First-principles data

MnCoC2 (Amm2), at 6 GPa by PBEsol+SOC -> density of states within about 0.4 eV of the Fermi level 0.499 states/eV per atom
W3VS7Te (P3m1, #156), FM by DFT-LDA -> density of states within about 0.4 eV of the Fermi level 0.221 states/eV per atom, spin polarisation near the Fermi level -15.61 %, largest spin moment on one atom 0.541 μB
V6CSe2 (C2/m, #12) by PET-OMat-S (machine-learned potential) (remark: without LO-TO splitting) -> highest zone-center phonon 687 cm⁻¹
PbSnO3 (C2/m, #12), -0.75% equibiaxial strain in (001) by r2SCAN+rVV10 -> volume 15 Å³ per atom; vs expt.: unstrained PbSnO3 (Fd-3m): volume = 15.39 Å³/atom (diffraction)
Ti2VMoC4 (C2/m, #12) by PET-OMat-S (machine-learned potential) -> volume 10 Å³ per atom
C-type Lu2Si2O7, under 4.5 GPa pressure by DFT (PBEsol) -> theoretical band gap 4.7 eV; vs expt.: Lu2Si2O7 (C2/m) at ambient pressure: optical gap = 7.15 eV (10 K, exciton peak in synchrotron VUV luminescence excitation)
H2TeNF5 (P21, #4) by r2SCAN+D3(BJ) -> electron effective mass 0.87 electron masses
Ba2IrPtIn4 (Amm2, #38), uniaxial strain ∥ [010]: -1% by DFT (PBEsol) -> energy relative to the unstrained cell 0.607 meV/atom, uniaxial stress, positive in tension -0.656 GPa
C14H24N2NiO15P4 (C2/c, #15), under 1 GPa pressure by hybrid DFT (HSE06) -> largest spin moment on one atom 1.743 μB
Hf3Se2Te4 (P-3m1) by HSE06+D3(BJ) -> formation energy -1.2 eV per atom
La4Li4SiGe3 (C2) by DFT (r2SCAN) -> lowest optical phonon at the zone centre (negative if imaginary) 40.80 cm⁻¹
Ge2ZnO3 (P21/m, #11) by DFT-LDA (remark: doubtful: it includes the strain energy of another functional's geometry) -> formation energy -1.3 eV per atom
V2FePtNi4Pd4 (P1, #1) by PET-OMat-S (machine-learned potential) -> shear modulus (Hill average) 83.00 GPa, Young's modulus (Hill average) 215.1 GPa, Poisson's ratio (Hill average) 0.296, longitudinal speed of sound in a polycrystal 5.207 km/s, transverse speed of sound in a polycrystal 2.804 km/s, elastic Debye temperature 393.5 K
CuGaSi2O6 (R3, #146), +2% biaxial strain parallel to (0001), zero out-of-plane strain by DFT (r2SCAN) (remark: doubtful) -> hole mass (harmonic mean over directions) 4.380 m_e
Sn3CdS4 (Pm-3m, #221), -0.8% equibiaxial strain in (001) by revTPSS -> density of states within about 0.2 eV of the Fermi level 0.149 states/eV per atom
LiCu3 (Pm-3m), on the lattice of AuCu3 by WC -> density of states within about 0.2 eV of the Fermi level 0.329 states/eV per atom, shear modulus (Hill average) 26.55 GPa, Young's modulus (Hill average) 68.81 GPa, elastic constant C11 71.02 GPa, elastic constant C12 48.79 GPa, elastic constant C44 46.92 GPa
MnCo4Al5 (P4/mmm, #123) by SevenNet-0 (machine-learned potential) -> lowest optical phonon at the zone centre (negative if imaginary) 90.93 cm⁻¹
SrNi3O4 (Cmmm, #65) by MACE-MPA-0 (machine-learned potential) -> bulk modulus 63 GPa
L10 FePt (P4/mmm, #123) by DFT (PBEsol) -> volume 13 Å³ per atom; vs expt.: volume = 13.70 Å³/atom (diffraction)
Mg4SSe2Te (C2, #5) by DFT (PBEsol) -> median energy of the optical transitions 5.730 eV, energy relative to the I-42m order 5.471 meV/atom
Ta2MoGe2Si4 (C222, #21) by DFT (PBEsol) -> density of states within about 0.2 eV of the Fermi level 0.257 states/eV per atom
Ca3PdGa3Ge2 (P-62m, #189), +1% equibiaxial strain in (0001) by v2-sregTM -> density of states within about 0.2 eV of the Fermi level 0.314 states/eV per atom
Sn4C2TeSe (P-6m2, #187) by HISS -> volume 20 Å³ per atom
TiCu2Zn (P4/mmm, #123) by MACE-MPA-0 (machine-learned potential) (remark: doubtful: it relaxed to a cell whose proportions differ from the given one's by over 8%) -> volume 14 Å³ per atom
Hg3Cu7 (C2/m, #12), uniaxial strain ∥ [001]: -1.5% by PET-OMAD-S (machine-learned potential) -> energy relative to the unstrained cell 1.097 meV/atom, uniaxial stress, positive in tension -1.708 GPa
ScCa2TaO6 (P4/mmm) by MACE-MPA-0 (machine-learned potential) (remark: without LO-TO splitting) -> highest zone-center phonon 820 cm⁻¹
Mg3Pt2In2 (R-3m, #166) by rSCAN (remark: doubtful: it includes the strain energy of another functional's geometry) -> formation energy -0.6 eV per atom
Cs2BaSn2Te4 (C2/m, #12) by MACE-MPA-0+D3(BJ) (machine-learned potential) -> lowest optical phonon at the zone centre (negative if imaginary) 27.28 cm⁻¹
RbLiMoO4 (P31c, #159), +0.5% equibiaxial strain in (0001) by DFT (PBEsol) (remark: doubtful) -> hole mass (harmonic mean over directions) 3.691 m_e
Cu (Fm-3m) by MEAM (force field) -> shear modulus (Hill average) 51.51 GPa, Young's modulus (Hill average) 137.9 GPa, elastic constant C11 176.4 GPa, elastic constant C12 125.2 GPa, elastic constant C44 82.07 GPa, Poisson's ratio (Hill average) 0.339; vs expt.: shear modulus = 46 GPa (298 K, annealed), Young's modulus = 120 GPa (fcc), C11 = 170 GPa (fcc, single crystal, 298 K), C12 = 121.4 GPa (A1, single crystal, 298 K, adiabatic), C44 = 75.4 GPa (cubic, single crystal, 298 K), Poisson's ratio = 0.34 (isotropic)
FeAsSe (P21/c) by DFT (r2SCAN) -> volume 16 Å³ per atom
AuCuIn2Se2Te2 (C2, #5) by PBEsol+D3(BJ) (remark: doubtful: it includes the strain energy of another functional's geometry) -> formation energy -0.1 eV per atom